Computed values

In4SeS3 (space group P3m1) | PBE+D3(BJ) | calculated band gap: 0.7 eV
RuIn3 (space group P42/mnm), +3% uniaxial strain along [110], other dimensions held | DFT-PBE | calculated band gap: 0.2 eV
Ag1 Al1 Cu1 Pt1 (space group Pmmm), under 9 GPa | DFT-PBE | calculated band gap: 0.0 eV
Cd1 O6 Sn1 Ti2 (space group R3) | HSEsol | calculated band gap: 2.3 eV
O6 Pb2 Ti1 Zr1 (space group Pmm2) | vdW-DF-C09 | calculated band gap: 2.4 eV
C1 Hf7 N6 (space group R-3m), (0001) in-plane biaxial strain of +1% | DFT-r2SCAN | calculated band gap: 0.0 eV
S2 Zr1, two-dimensional structure | HSE06@PBE | calculated band gap: 2.2 eV
Mn3Ga (space group Fm-3m), on the lattice of Mn3Si | DFT-r2SCAN | calculated band gap: 0.0 eV [measured: unstrained Mn3Ga (tetragonal DO22, I4/mmm): band gap = 0 eV (a metal, no gap)]
Ag1 Bi3 Na2 S6 (space group C2/m), (001) in-plane biaxial strain of -1% | DFT-PBE | calculated band gap: 0.9 eV
Hf1 Pt1 S4 (space group P2/m), (100) in-plane biaxial strain of +1% | DFT-HSE06 | calculated band gap: 1.3 eV
HfTiO4 (space group P4/nbm), started as P4/nbm | GW (G0W0@PBE) | calculated band gap: 4.8 eV [measured: HfTiO4 (orthorhombic, Pbcn): optical gap = 3.42 eV (film, annealed, indirect allowed transition, XPS Hf:Ti 0.38:0.62, optical absorption)]
1T-TaS2, +1% axial strain in the [1-100] direction | DFT-PBEsol | calculated band gap: 0.0 eV
S4 Se4 Sn2 W1 Zr1 (space group C2/m) | DFT (LDA) | calculated band gap: 0.0 eV
C1 Hf1 N1 Ti1 (space group Pm), [001] axis strained by +1.6%, remaining dimensions unchanged | LAK | calculated band gap: 0.0 eV
pyrite PtP2, +3% biaxial (001) strain at constant perpendicular cell length | HSE06@PBE (remark: doubtful: the step to a band edge, which was taken from another method's bands, may not hold here) | calculated band gap: 1.4 eV
Ge1 N4 Si1 Zn2 (space group P2_1), (001) in-plane biaxial strain of +1% | DFT-PBE | calculated band gap: 2.4 eV
Al1 N1 (space group P6_3/mmc) | GW (G0W0@PBE) | calculated band gap: 3.3 eV [measured: Al1 N1 (2H, P63mc): band gap = 6.2 eV (direct)]
Na4 O3 Sn1 (space group Cc), -2.4% biaxial (100) strain at constant perpendicular cell length | PBE0@PBE | calculated band gap: 3.4 eV
Mo4 S5 Se3 (space group Pm) | DFT (LDA) | calculated band gap: 0.7 eV
Pt1 Rh2 (space group R32) | WC | calculated band gap: 0.0 eV
Li1 Na1 Nb2 O6 (space group R3), +2% biaxial (0001) strain at constant perpendicular cell length | DFT-PBEsol | calculated band gap: 3.1 eV
Hg6 Mo1 (space group Fm-3m) | RPBE | calculated band gap: 0.0 eV
O1 Sn1 (space group Cmc2_1) | HSE03 | calculated band gap: 1.9 eV [measured: O1 Sn1 (P4/nmm): band gap = 0.7 eV]
Se7 Te1 W4 (space group P3m1), -4.5% biaxial (0001) strain at constant perpendicular cell length | PBE+D3(BJ) | calculated band gap: 0.5 eV